DFT results

GeSi5 (space group C2/m) by PBE -> calculated band gap 0.33 eV
Re2S3Se (space group P3m1), at 1.5 GPa by LDA -> calculated band gap 0.00 eV
tungsten disulphide (space group P63/mmc), under uniaxial strain of +3% in the [11-20] direction by GW (G0W0@PBE) -> calculated band gap 1.32 eV [expt.: unstrained WS2 (2H, P63/mmc): band gap = 1.4 eV (bulk, indirect)]
soda ash (space group C2/m), biaxial ε_∥ = +2.4%, (001) plane by LDA -> calculated band gap 4.16 eV
barium silver oxide (BaAg2O2) (space group P-3m1) by r2SCAN -> calculated band gap 0.20 eV
Ga2S2Te (space group I41md), +1.2% biaxial strain in the (001) plane by LDA -> calculated band gap 1.94 eV
zirconium niobium germanide (ZrNbGe2) (space group Immm) by PBE -> calculated band gap 0.00 eV
intermetallic Pd3Fe (space group C2/m), cell parameters taken from Ni3Fe by PBEsol -> calculated band gap 0.00 eV [expt.: unstrained Pd3Fe (Pm-3m): band gap = 0 eV (a metal, no gap)]
rutile GeO2 (space group P42/mnm) by AM05 -> calculated band gap 0.91 eV [expt.: band gap = 4.68 eV (rutile, 10 K, optical absorption)]
wurtzite GaP (space group P63mc), -1% biaxial strain in the (10-10) plane by GW (G0W0@PBEsol) -> calculated band gap 1.93 eV [expt.: GaP (P63mc): band gap = 2.19 eV (nanostructure, film, 10 K, photoluminescence excitation)]
vacancy-ordered double perovskite cesium hexachloroplumbate(IV) (space group Fm-3m) by HSE06 -> calculated band gap 2.47 eV
intermetallic Fe5Co3Ni2 (space group P4/mmm) by WC -> calculated band gap 0.00 eV
PtSTe (space group P21/m) by PBE+D3(BJ) -> calculated band gap 0.00 eV
S4Se4Sn3Zr (space group P-3m1), cell parameters taken from Sn3GeS4Se4 by rev-vdW-DF2 -> calculated band gap 0.40 eV
tetragonal Ru2Si3 (space group P-4c2) by r2SCAN -> calculated band gap 0.47 eV [expt.: band gap = 0.44 eV (high-temperature, thermal gap)]
CNNbTi (space group P4/mmm) by AM05 -> calculated band gap 0.00 eV
PbF2 (space group Fm-3m), -1.5% biaxial strain in the (111) plane by GW (G0W0@PBE) -> calculated band gap 6.21 eV [expt.: unstrained PbF2 (cubic, Fm-3m): band gap = 5.0 eV]
wurtzite aluminum arsenide (space group P63mc), +4.5% shear deformation between [0001] and [11-20] by HSE06@PBE -> calculated band gap 2.23 eV [expt.: unstrained AlAs (F-43m): band gap = 2.15 eV (300 K)]
rock-salt silver(I) bromide, biaxial ε_∥ = +0.5%, (111) plane by GFN1-xTB (tight binding) -> calculated band gap 1.80 eV [expt.: unstrained AgBr (Fm-3m): band gap = 2.68 eV]
ordered Ta0.25Nb0.75N (space group C2) by GW (G0W0@PBE) -> calculated band gap 0.68 eV
ordered Si0.0625Ge0.9375 (space group P3m1), biaxial ε_∥ = +1%, (0001) plane by GFN1-xTB (tight binding) -> calculated band gap 0.00 eV
PbTiO3 (space group Pm-3m), on the lattice of PbHfO3 by PBE+U -> calculated band gap 1.93 eV
AsGaPTl (space group Pmm2) by HSE03 -> calculated band gap 0.00 eV
KF (space group Fm-3m), +2% uniaxial strain along [001], other dimensions held by GW (G0W0@LDA) -> calculated band gap 10.09 eV [expt.: unstrained KF (NaCl structure, Fm-3m): band gap = 11.0 eV (approximate value)]
platinum thallium sulfide (Pt2TlS3) (space group P-3m1) by HSE06@PBE -> calculated band gap 1.70 eV
sodium calcium niobium oxide (NaCa2Nb3O10) (space group P4/mmm) by PBE -> calculated band gap 1.66 eV
ZrPb2O (space group Cmmm) by PBE -> calculated band gap 0.00 eV
caesium lead iodide (space group Amm2) by PBE0@PBE (remark: doubtful: the k-mesh, or the interpolation on it, may be too coarse) -> calculated band gap 2.59 eV
zinc cadmium oxide (Zn2CdO3) (space group Cmc21), biaxial ε_∥ = +1%, (001) plane by HSE06@PBE -> calculated band gap 1.83 eV
diamond-cubic Ge (space group Fd-3m) by LAK -> calculated band gap 0.18 eV
GeO6Zr2 (space group C2), under uniaxial strain of +1% in the [001] direction by HSE06@PBE -> calculated band gap 6.17 eV
B20 NiSi (space group P213), -1.6% biaxial strain in the (001) plane by PBE -> calculated band gap 0.00 eV [expt.: unstrained NiSi (Pnma): band gap = 0 eV (metallic, no gap)]